compound, space group, system, measured, method, remark, result
TaNbB2, R-3m, on the lattice of TaWB2, -, PBE, -, theoretical bandgap energy 0.00 eV
Fe4Co, "Fmmm, No. 69", "[100] axis strained by +3%, remaining dimensions unchanged", -, PBEsol, -, mean nearest-neighbor separation 2.437 Å; shortest Co–neighbor distance in the first coordination shell 2.433 Å; distance from Co to its farthest first-shell neighbor 2.443 Å
WMoSe4, "P-6m2, No. 187", biaxially strained by +2.4% in the (0001) plane, -, PBE+D3(BJ), -, a-axis lattice constant 3.358 Å; c-axis lattice parameter 12.64 Å; mass density 8.012 g/cm3; mean nearest-neighbor separation 2.548 Å; shortest W–neighbor distance in the first coordination shell 2.551 Å; distance from W to its farthest first-shell neighbor 2.551 Å
Hf2W2C3, "R-3m, No. 166", +0.5% [0001] uniaxial strain, -, PBE, -, a-axis lattice constant 3.163 Å; c-axis lattice parameter 31.09 Å; mass density 14.07 g/cm3; mean nearest-neighbor separation 2.197 Å; shortest W–neighbor distance in the first coordination shell 2.167 Å; distance from W to its farthest first-shell neighbor 2.261 Å
Hf3Zr2S3Se7, P3m1, +1.5% biaxial strain in the (0001) plane, -, LDA, -, "theoretical direct gap E_g,dir 0.943 eV"
NiFePBr, -, "sheet, +1.6% uniaxial strain in its plane, at right angles to a shortest lattice vector", -, PBEsol, without LO-TO splitting, highest phonon wavenumber at q = 0 (without LO–TO splitting) 430 cm-1
HoCo4Sb12, "Im-3, No. 204", -, -, PBE, -, a-axis lattice constant 9.195 Å
B2 LuAu, "Pm-3m, No. 221", "(001) in-plane biaxial strain of +3%, no out-of-plane cell relaxation", -, PBEsol, -, density of electronic states g(E) within roughly 0.2 eV on either side of the Fermi level 0.501 states/eV per atom; average Fermi velocity 6.990 10⁵ m/s; average in-plane stress (tensile positive) 5.817 GPa
ZrNi3, Pm-3m, -, -, LDA, -, Hill-averaged shear modulus G_H 77.54 GPa; Hill Young's modulus E_H 207.7 GPa; elastic stiffness coefficient c11 304.8 GPa; elastic stiffness coefficient c12 170.5 GPa; elastic stiffness coefficient c44 85.39 GPa; ν (Hill average) 0.339
SnNF, "F-43m, No. 216", -, -, PBEsol, -, B_0 158 GPa
tungsten trioxide (WO3), "Cmcm, No. 63", -1% [100] uniaxial strain, "unstrained WO3 (phase not stated): band gap 2.7 eV (indirect, approximate)", PBE, doubtful, theoretical bandgap energy 1.49 eV
GeSi3, "R3m, No. 160", -, -, PET-OMat-S (machine-learned potential), -, average volume per atom 21.1 Å3/atom
HfZrCN, "P-6m2, No. 187", -, -, AM05, -, D(E_F) 0.240 states/eV per atom
Al2PAs, R3m, -, -, PBE+D4, -, formation enthalpy -0.52 eV per atom
MgCo2, "P63/mmc, No. 194", nonmagnetic calculation, -, LDA, doubtful, density of electronic states g(E) within roughly 0.4 eV on either side of the Fermi level 1.324 states/eV per atom
Li2BiNbO6, "R-3, No. 148", -, -, PET-OMAD-S (machine-learned potential), -, elastic stiffness coefficient c44 82.83 GPa; ν (Hill average) 0.250; longitudinal sound velocity v_l (polycrystalline) 5.914 km s⁻¹; shear sound speed (polycrystalline) 3.413 km s⁻¹; Debye characteristic temperature from elastic data 503.9 K
Mn3AlC, "Pm-3m, No. 221", pressurized to 10 GPa, "Mn3AlC (Pm-3m) at ambient pressure: a = 3.869 Å (powder, X-ray diffraction)", PBE, -, a-axis lattice constant 3.749 Å; mass density 6.423 g/cm3; mean nearest-neighbor separation 2.030 Å; shortest Al–neighbor distance in the first coordination shell 2.651 Å; distance from Al to its farthest first-shell neighbor 2.651 Å; volumetric strain -4.215 %
wurtzite ZnTe, P63mc, -, volume 27.59 Å³/atom (diffraction), PET-OMAD-S (machine-learned potential), -, average volume per atom 28.0 Å3/atom
ScSb3STe5, R3m, -, -, MACE-MPA-0+D3(BJ) (machine-learned potential), -, average volume per atom 29.2 Å3/atom
Er2Ni17B3, "R-3m, No. 166", -, -, PBE, -, formation enthalpy -0.18 eV per atom
BaZrO2Cl2, "P4mm, No. 99", pressurized to 8 GPa, -, PBEsol, -, "theoretical direct gap E_g,dir 2.020 eV"
Pb2TiVS6, "Pmm2, No. 25", biaxially strained by -0.8% in the (001) plane, -, LDA, -, magnetic moment per atom 0.09 Bohr magnetons per atom
stage-1 rubidium graphite, -, -, formation enthalpy -47.8 kJ/mol, PBE, -, formation enthalpy -0.15 eV per atom
karrooite (MgTi2O5), Cmcm, -, band gap 3.6 eV (298 K), optB88-vdW, -, theoretical bandgap energy 2.82 eV
GaAl2As3, P3m1, +2% biaxial strain in the (11-20) plane, -, GFN1-xTB (tight binding), -, strain energy 6.428 meV/atom; average in-plane stress (tensile positive) 2.247 GPa
In2GaAl3P2N4, "P1, No. 1", biaxially strained by +1.2% in the (001) plane, -, PBE, -, average volume per atom 15.4 Å3/atom
Ca3SbPO8, "R3m, No. 160", -, -, PBE, -, m_e* 0.45 m₀
SiCO4, C2221, -3.6% uniaxial strain along [001], -, HSE06, -, theoretical bandgap energy 8.61 eV
Si3As4, "P31c, No. 159", "(0001) in-plane biaxial strain of -3.6%, no out-of-plane cell relaxation", -, PBEsol, -, mean nearest-neighbor separation 2.346 Å; shortest As–neighbor distance in the first coordination shell 2.330 Å; distance from As to its farthest first-shell neighbor 2.417 Å
yttrium niobate (YNbO4), "P21, No. 4", biaxially strained by -1.6% in the (100) plane, -, MACE-MPA-0 (machine-learned potential), -, strain energy 5.735 meV/atom; average in-plane stress (tensile positive) -4.596 GPa
Pt3PdGe4, Pm, +2% uniaxial strain along [010], -, LAK, -, density of electronic states g(E) within roughly 0.2 eV on either side of the Fermi level 0.238 states/eV per atom
Cd2SSe, P4/mmm, +1.6% uniaxial strain along [001], -, MACE-MPA-0 (machine-learned potential), without LO-TO splitting, highest phonon wavenumber at q = 0 (without LO–TO splitting) 173 cm-1